DFT results

1. strontium silver tin germanide (Sr₂Ag₄Sn₃Ge) (P-4m2, tetragonal): r2SCAN ratio of absorption cross-section to particle volume for a small sphere suspended in water at wavelengths of 400 to 700 nm 28 μm²/μm³, ratio of absorption cross-section to particle volume for a small sphere suspended in water at wavelengths of 700 to 1350 nm 5.0 μm²/μm³
2. vanadium palladium telluride (V₂Pd₉Te) (P4/mmm, tetragonal): r2SCAN number of 3d electrons per vanadium atom in filled states 3.6, V 3d-band center vs. EF (occupied states) -1.92 eV, number of 4d electrons per palladium atom in filled states 9.3, Pd 4d-band center vs. EF (occupied states) -2.93 eV, number of 5s electrons per tellurium atom in filled states 1.8, Te 5s-band center vs. EF (occupied states) -12.30 eV
3. half-Heusler BiPdY: HSE06 computed smallest direct gap 0.32 eV, computed band gap including spin-orbit coupling 0.12 eV, computed smallest direct gap including spin–orbit coupling (SOC) 0.18 eV; vs expt.: band gap = 0.1 eV (4.6 K, scanning tunnelling spectroscopy)
4. C₁₅H₁₉NO (P-1, triclinic): r2SCAN+rVV10 C11 16.6 GPa, C12 4.0 GPa, C13 6.3 GPa, C22 24.5 GPa, C23 10.5 GPa, C33 21.6 GPa